| Compound | Symmetry | System | Method | Remark | Result | observed |
|---|---|---|---|---|---|---|
| magnesium aluminum oxide (Mg<sub>3</sub>Al<sub>14</sub>O<sub>24</sub>) | Cm | - | Boltzmann equation in r2SCAN | - | wave-like tunneling fraction of the lattice thermal conductivity at 600 K from the Boltzmann transport equation with r2SCAN 17.38 %; average frequency-normalised phonon linewidth at 600 K (Boltzmann transport, r2SCAN) 2.05 % | - |
| pseudobrookite-type Sc<sub>2</sub>TiO<sub>5</sub> | - | - | r2SCAN meta-GGA | - | calculated band gap E<sub>g</sub> 3.62 eV | - |
| magnesium vanadium oxide (Mg<sub>2</sub>VO<sub>3</sub>) | I4/mmm | temperature: 300 | Boltzmann equation in r2SCAN+U | without scattering by spins | average κ<sub>lat</sub> (r2SCAN+U, 300 K) 34.6 W m⁻¹ K⁻¹; lowest directional κ<sub>L</sub> at room temperature (r2SCAN+U, phonon BTE) 23.08 W m⁻¹ K⁻¹; κ<sub>L</sub>,max/κ<sub>L</sub>,min at room temperature from the r²SCAN+U phonon BTE 1.75 | - |
| magnesium cadmium zinc telluride (Mg<sub>2</sub>CdZn<sub>2</sub>Te<sub>5</sub>) | I-4m2 | - | r2SCAN meta-GGA | - | electronic part of the relative permittivity at the r²SCAN level 6.48 | - |
| Cu<sub>2</sub>ZnSiSeS<sub>3</sub> | P1 | - | r2SCAN+rVV10 | - | shear modulus μ 37 GPa; Young's modulus 96 GPa | - |
| molybdenum nickel silicide (Mo<sub>12</sub>NiSi<sub>3</sub>) | Pmmm | - | r2SCAN+rVV10, from the optical spectrum | - | intraband plasma frequency 3.76 eV | - |
| strontium calcium oxide (SrCa<sub>3</sub>O<sub>4</sub>) | C2/m | - | HSE06 hybrid DFT | - | calculated minimum direct energy gap 5.42 eV; calculated band gap including spin-orbit coupling 5.11 eV | - |
| scandium aluminum oxide (Sc<sub>4</sub>Al<sub>4</sub>O<sub>11</sub>) | P1 | - | r2SCAN meta-GGA | - | ρ<sub>calc</sub> 4.16 g/cm³; formation energy ΔE<sub>cp</sub> relative to the most competing phases 93 meV per atom; cohesive energy 6.64 eV/atom | - |
| BaBiO(BO<sub>3</sub>) | Pnma | - | an independent-particle absorption spectrum (r2SCAN, shifted to HSE06's gap) | - | calculated optical absorption edge minus bandgap 0.29 eV; Δn(589 nm) 0.113; n at 589 nm 1.97 | - |
| potassium samarium molybdenum oxide (KSmMo<sub>2</sub>O<sub>8</sub>) | I-4 | - | r2SCAN meta-GGA | - | bulk modulus 82 GPa | - |
| LiSmMo2O8 | P1 | - | HSE06 hybrid DFT | 4f moments left out | magnetization M 0.00 μ_B/atom | - |
| silver orthosilicate (Ag<sub>4</sub>SiO<sub>4</sub>) | P4<sub>2</sub>/n | - | AMSET without the carriers' screening of phonons (r2SCAN's bands fitted to HSE06's, with spin-orbit coupling) | - | AMSET-calculated hole mobility μ<sub>h</sub> at 600 K 4 cm² V⁻¹ s⁻¹; peak thermoelectric power factor (PF) for holes calculated with AMSET at 600 K 5.5 μW/(cm K²); thermoelectric power from AMSET for 10¹⁹ holes/cm³ at 600 K 464 uV/K; dimensionless figure of merit at 600 K, optimized over hole concentration, for an assumed phonon thermal conductivity 0.28; hole mobility μ<sub>h</sub> at 600 K along the second-highest-mobility axis (AMSET) 5 cm² V⁻¹ s⁻¹; Fröhlich scattering rate for holes in the pristine material at 600 K 288.3 per ps | - |
| (102)-oriented TmRuPO surface | P4/nmm | - | r2SCAN meta-GGA | - | surface energy σ 1.42 J m⁻² | - |
| Cs<sub>8</sub>NaAu<sub>6</sub> intermetallic | R-3 | - | DFT (PBEsol) | - | volume 41.2 Å3/atom | - |
| (331)-oriented quaternary Heusler TiFeCoAl surface | - | NSP calculation | r2SCAN+rVV10 | may be polar | surface energy σ 3.56 J m⁻² | - |
| neodymium cobalt germanide (NdCoGe) | P4/nmm | - | r2SCAN+DMFT at 600 K with a fixed double counting, paramagnetic, with an assumed rate for phonons | with mostly assumed scattering | ρ(T = 600 K) calculated within DMFT 130 uOhm cm | - |
| Sc<sub>2</sub>GeTe<sub>4</sub> | C2/m | - | derived from AMSET without the carriers' screening of phonons (r2SCAN's bands fitted to HSE06's, with spin-orbit coupling), and from the phonons' Boltzmann equation (r2SCAN+rVV10) | - | peak p-type ZT at 600 K with the lattice thermal conductivity scaled from 300 K 0.599 | - |
| yttrium bismuth oxide (Y<sub>3</sub>BiO<sub>7</sub>) | Cmcm | - | HSE06 hybrid DFT | - | calculated minimum direct energy gap 3.12 eV; calculated band gap including spin-orbit coupling 2.92 eV | - |
| Sc<sub>2</sub>SeS<sub>2</sub> | Immm | - | Boltzmann equation in r2SCAN+rVV10 | - | wave-like tunneling fraction of the lattice thermal conductivity at room temperature from the Boltzmann transport equation with r2SCAN 1.45 %; r2SCAN Boltzmann-transport lattice thermal conductivity anisotropy (highest/lowest direction) at room temperature 1.76; lowest directional κ<sub>L</sub> at room temperature (r2SCAN, phonon BTE) 7.62 W m⁻¹ K⁻¹; average frequency-normalised phonon linewidth at room temperature (Boltzmann transport, r2SCAN) 1.32 %; r2SCAN BTE lattice thermal conductivity at room temperature, averaged over x, y and z 10.46 W m⁻¹ K⁻¹ | - |
| alpha-quartz silica | P3<sub>2</sub>21 | - | r2SCAN+rVV10 | - | largest eigenvalue of κ<sub>lat</sub> (r2SCAN, phonon BTE, T = 300 K) 12.19 W m⁻¹ K⁻¹ | - |
| lithium niobium oxide (Li<sub>7</sub>NbO<sub>6</sub>) | P1 | - | HSE06 hybrid DFT | - | calculated minimum direct energy gap 5.61 eV | - |
| barium manganate(V) (Ba<sub>3</sub>Mn<sub>2</sub>O<sub>8</sub>) | R-3m | - | r2SCAN+U | - | volume 15.6 Å3/atom | volume = 15.53 Å³/atom (295 K, diffraction) |
| alpha-hafnium tungstate | - | - | r2SCAN's bands fitted to HSE06's (with spin-orbit coupling) | - | E<sub>g</sub> of the adopted band structure in HSE06 with spin-orbit interaction 5.46 eV | - |
| GaGeO<sub>3</sub> | P-31m | - | r2SCANh | - | volume 12.3 Å3/atom | - |
| Sc<sub>4</sub>MgIn<sub>3</sub> intermetallic | Pmma | (110)-oriented surface | r2SCAN+rVV10 | - | surface energy σ 1.42 J m⁻² | - |
| copper silicide (CuSi) | Immm | - | r2SCAN meta-GGA | - | volume 13.8 Å3/atom | - |
| magnesium zinc sulfide (MgZnS<sub>2</sub>) | I-42d | - | Boltzmann equation in r2SCAN | - | wave-like tunneling fraction of the lattice thermal conductivity at room temperature from the Boltzmann transport equation with r2SCAN 1.35 %; r2SCAN Boltzmann-transport lattice thermal conductivity anisotropy (highest/lowest direction) at room temperature 1.07; lowest directional κ<sub>L</sub> at room temperature (r2SCAN, phonon BTE) 14.42 W m⁻¹ K⁻¹; average frequency-normalised phonon linewidth at room temperature (Boltzmann transport, r2SCAN) 1.02 %; r2SCAN BTE lattice thermal conductivity at room temperature, averaged over x, y and z 14.77 W m⁻¹ K⁻¹; mean phonon thermal conductivity κ<sub>ph</sub> at room temperature and 20 nm grain size calculated with the r2SCAN functional 3.22 W m⁻¹ K⁻¹ | - |
| (0001)-oriented Al<sub>6</sub>C<sub>3</sub>N<sub>2</sub> surface | R-3m | - | r2SCAN meta-GGA | - | valence band maximum below the vacuum level 4.80 eV | - |
| InGeTe3 | R-3 | temperature: 600, bands: hse06, carriers: electrons, doping: 19 | perturbation theory (r2SCAN) | - | optical dielectric constant (AMSET input) 11.8 | - |
| orthorhombic DyFe5B2 | #71 | - | r2SCAN meta-GGA | - | volume 11.7 Å3/atom | - |
| Ba4Zr3O10 | I4/mmm | - | G0W0@r2SCAN (with r2SCAN's spin-orbit coupling added) | - | calculated difference between the direct and fundamental band gaps (G0W0+SOC) 0.21 eV | - |
| Zn<sub>5</sub>O<sub>2</sub>(AsO<sub>4</sub>)<sub>2</sub> | P-1 | - | r2SCAN+U | - | volume 11.9 Å3/atom | - |